{"formula": "BiSbTe3", "sg": "C2/m", "case": "sheet, 2 layers", "xc": "PBE+D3(BJ)", "cleavage energy [J m-2]": 0.46}
{"formula": "chalcopyrite magnesium silicon nitride", "sg": "I-42d, tetragonal", "case": "(110) slab, 8.2 Å thin film", "xc": "TPSS", "ionization energy [eV]": 5.29}
{"formula": "ordered NbSe1.5Te0.5", "sg": "P3m1, trigonal", "case": "neutral missing Se atom (v_Se) (site 1 of 3), biaxially strained by +1% in the (0001) plane, cell of 24 atoms", "xc": "DFT-LDA", "remark": "doubtful", "electronic density of states near the Fermi level (within about 0.4 eV) [states/eV per atom]": 0.579}
{"formula": "Ga4PAs2Sb", "sg": "P3m1, trigonal", "case": "C at the P position (C_P), 1 out of 4", "xc": "DFT (PBEsol)", "remark": "doubtful", "substitution energy E_sub [eV]": 2.56}
{"formula": "ordered Ta0.5Nb0.5N", "sg": "Cmc2_1, orthorhombic", "case": "(110) slab, 4.1 Å thin film", "xc": "DFT (PBEsol)", "specific surface energy [J m-2]": 3.02}
{"formula": "sodium nitrite", "sg": "Imm2, orthorhombic", "xc": "DFT (PBE)", "computed E_gap [eV]": 2.40, "measured": "optical gap 3.14 eV (293.15 K, optical absorption edge)"}
{"formula": "EuAg2Au3", "sg": "P6/mmm, hexagonal", "xc": "DFT (PBE)", "highest spin moment of any atom [Bohr magnetons]": 6.772}
{"formula": "HfRhSi", "sg": "P-62m, hexagonal", "xc": "DFT (PBEsol)", "E_form [eV per atom]": -1.10}
{"formula": "TaW", "sg": "Cmmm", "case": "(100) surface, 11.2 Å film", "xc": "PW91", "remark": "doubtful: it includes the strain energy of another functional's geometry", "specific surface energy [J m-2]": 3.43}
{"formula": "HfVTe4", "sg": "P2/m", "xc": "HSEsol", "highest spin moment of any atom [Bohr magnetons]": 1.854}
{"formula": "HfSnGe2O8", "sg": "I-4m2, tetragonal", "xc": "DFT (PBEsol)", "elastic stiffness coefficient c44 [GPa]": 82.78, "maximum zone-centre vibrational frequency of the computational cell [cm-1]": 895.4, "Poisson's ratio from the Hill-averaged bulk and shear moduli": 0.317, "polycrystalline longitudinal elastic wave velocity v_l [km s⁻¹]": 6.740, "v_t (polycrystal) [km s⁻¹]": 3.489, "Debye temperature derived from elastic moduli [K]": 514.8}
{"formula": "SnGeSi8C10", "sg": "P1, triclinic", "xc": "DFT (r2SCAN)", "remark": "doubtful: it includes the strain energy of another functional's geometry", "E_mix (ref. SnSi4C5 and GeSi4C5, both Cm) [meV/atom]": 5.255}
{"formula": "Cu3TaSe3S", "sg": "R3m", "xc": "hybrid DFT (HSE06)", "computed E_gap [eV]": 2.53}
{"formula": "B4N3P", "sg": "Cm, monoclinic", "case": "(010) slab, 4.1 Å thin film", "xc": "HSE06@PBE", "EA [eV]": 4.06}
{"formula": "Ni3Sn4", "sg": "C2/m, monoclinic", "case": "(001) slab, 10.0 Å thin film", "xc": "DFT (PBEsol)", "average nearest-neighbor distance [Å]": 2.537, "extent of the slab's atomic coordinates along the surface normal [Å]": 8.120, "minimum atomic pair distance r_min [Å]": 2.465}
{"formula": "BiSbSTe2", "sg": "Cm, monoclinic", "xc": "PBE+D3", "remark": "doubtful: the gap is so narrow that the bands may be inverted", "average electron effective mass [m₀]": 0.15}
{"formula": "wolframite-type MnMoO4", "sg": "P2/c", "case": "(001) surface, 5.0 Å film", "xc": "DFT (PBE)", "remark": "not the ground state", "specific surface energy [J m-2]": 0.39}
{"formula": "YIn2Ga9N12", "sg": "P1, triclinic", "case": "neutral missing Ga atom (v_Ga) (site 4 of 9), calculated in a cell of 24 atoms", "xc": "DFT (PBEsol)", "net spin magnetization integrated over the cell [Bohr magnetons]": 3.001, "highest spin moment of any atom [Bohr magnetons]": 0.484}
{"formula": "ordered Mg0.5Zn0.5O", "sg": "P-4m2, tetragonal", "xc": "DFT (PBEsol)", "lattice parameter a [Å]": 3.250, "length of lattice vector c [Å]": 4.487, "mass per unit volume [g cm⁻³]": 4.264, "average nearest-neighbor distance [Å]": 1.971, "mean nearest-neighbour (NN) distance of magnesium for a coordination number of 4 [Å]": 1.967}
{"formula": "InAlAsSb", "sg": "R3m, rhombohedral", "xc": "DFT (PBE)", "lattice parameter a [Å]": 4.395, "length of lattice vector c [Å]": 21.42}
{"formula": "h-ZrRuP", "sg": "P-62m", "case": "(10-10) surface, 16.7 Å film", "xc": "DFT (PBE)", "electronic density of states near the Fermi level (within about 0.2 eV) [states/eV per atom]": 0.650}
{"formula": "rhombohedral bismuth", "sg": "R-3m, rhombohedral", "case": "(0001) slab, 15.5 Å thin film", "xc": "DFT-LDA", "remark": "doubtful: it includes the strain energy of another functional's geometry", "specific surface energy [J m-2]": 0.32, "measured": "Bi (phase not stated): mean surface energy 0.55 J/m² (523 K)"}
{"formula": "ordered Sc0.75Al0.25N", "sg": "Pm-3m, cubic", "xc": "DFT (PBEsol)", "computed maximum gap around the Fermi energy [eV]": 0.268, "computed energy of the lowest unoccupied state relative to the highest occupied state [eV]": 0.268}
{"formula": "RuWO5", "sg": "Amm2, orthorhombic", "xc": "DFT (PBEsol)", "E_form [eV per atom]": -1.62}